Ba$_{7}$MgMn$_{4}$Fe$_{4}$O$_{24}$ [Cm], neutral O vacancy, O-rich by r2SCAN => defect formation energy 0.48 eV
Nd$_{3}$Ni$_{6}$Ga$_{2}$ (110) surface [Im$\bar{3}$m], no spin by r2SCAN => E$_{surf}$ 1.21 J/m^2
AgP$_{2}$ [P2$_{1}$/c] by derived from HSE06, and from the study of doping limits (r²SCAN, against HSE06's band edges) => Fermi energy range ΔE$_{F}$ between the two doping limits 2.05 eV
hexagonal SrAl$_{2}$O$_{4}$ [P6$_{3}$22] by r2SCAN => formation energy per atom -3.28 eV per atom; vs expt.: SrAl2O4 (SOL-A): formation enthalpy -559.4 kcal/mol (298 K)
LiCoSn$_{4}$ [I4/mcm] by r²SCAN+rVV10 (remark: the magnetic order is undecided) => magnetization M 0.00 μ_B/atom
SrMgNi$_{2}$ [Pmma] by r2SCAN => modulus of rigidity 27 GPa, elastic modulus (E) 68 GPa
SrCaLaNbO$_{6}$ [Pc] by r2SCAN => magnetization M 0.00 μ_B/atom
2H delafossite CuAlO$_{2}$ by r2SCAN => calculated E$_{gap}$ 2.27 eV
NiGa$_{35}$N$_{36}$ [P3m1] by r2SCAN => formation energy per atom -0.61 eV per atom
SrIn$_{2}$P$_{2}$ (10$\bar{1}$1) surface [P6$_{3}$/mmc] by r2SCAN (remark: may be polar) => E$_{surf}$ 0.81 J/m^2
Fe$_{5}$AlSi$_{4}$ [P4/mmm], Ni interstitial by PBEsol => E$_{bind}$ (single Ni interstitial) -4.98 eV, partial atomic volume of a single added Ni atom 21.4 Å^3, Δμ$_{tot}$ of the cell upon incorporation of a single Ni atom 0.00 μB
Sc$_{3}$GaO$_{6}$ [Ia$\bar{3}$] by TASK => TASK-calculated energy separation between the lowest direct gap and the fundamental gap 0.00 eV
perovskite-type YRh$_{3}$B, compare: elements by PBEsol => E$_{g}$ (PBEsol) 0.00 eV; vs expt.: band gap 0 eV (a metal, no gap)
Cu$_{16}$Zn$_{7}$NiSn$_{8}$S$_{32}$ [P1] by r2SCAN => magnetization M 0.00 μ_B/atom
Ag$_{2}$HgGeTe$_{4}$ (213) surface [I$\bar{4}$] by r2SCAN => E$_{surf}$ 0.31 J/m^2
U3NbC4 [Pm-3m] by r²SCAN+rVV10 => formation energy per atom -0.33 eV per atom
Tb2SnSe4 [P2/m] by HSE06 (remark: 4f levels left out) => calculated E$_{gap}$ 1.47 eV
Lu$_{3}$BiO$_{6}$ [R$\bar{3}$] by HSE06 => calculated minimum direct energy gap 3.80 eV, calculated band gap in the presence of spin-orbit coupling 3.33 eV
cubic perovskite RbCaH$_{3}$ by r2SCAN => magnetization M 0.00 μ_B/atom
Nb$_{2}$BeSi [Amm2] by r2SCAN => magnetization M 0.00 μ_B/atom
Ti$_{2}$Ta$_{3}$B$_{6}$ [Cmmm] by r2SCAN => modulus of rigidity 233 GPa, elastic modulus (E) 545 GPa
CaAgGe [P-62m], (30-31) surface by r2SCAN => electron work function 3.40 eV
Lu12NbSb3O28 [C2/m], (40-1) surface by r2SCAN => E$_{surf}$ 1.20 J/m^2
CuAlTeS (110) surface [I2$_{1}$2$_{1}$2$_{1}$] by r²SCAN+rVV10 => E$_{surf}$ 0.54 J/m^2
Mn7Si3O14 [P21] by r²SCAN+U => ρ$_{calc}$ 4.18 g cm⁻³, formation energy with respect to competing phases 52 meV/atom
Ca$_{3}$Al$_{3}$SbSi$_{2}$O$_{14}$ [P321] by HSE06 => calculated E$_{gap}$ 6.04 eV
Fe3Pt4Ga [P4/mmm] by r2SCAN => incompressibility 214 GPa
Li$_{7}$O$_{2}$BrCl$_{2}$ [I4/mmm] by r2SCAN => ρ$_{calc}$ 2.48 g cm⁻³, formation energy with respect to competing phases 27 meV/atom, E$_{coh}$ 3.67 eV per atom
HfVAs [Pnma], (112) surface by r2SCAN => electron work function 3.88 eV
GdFeNi$_{4}$ [Cmmm] by r2SCAN => magnetization M 0.46 μ_B/atom; vs expt.: GdFeNi4 (P6/mmm): saturation moment per atom 0.542 μB
chalcopyrite AgAlSe2 [I-42d] by r²SCANh => formation energy per atom -0.79 eV per atom
Mg$_{4}$CdTe$_{5}$ [P3m1], Au atom occupying a Cd lattice site by the study of a defect (r²SCAN+rVV10, against HSE06's band edges, with one trapped carrier's self-interaction removed) => defect formation energy at mid-gap under the most favorable growth conditions 0.63 eV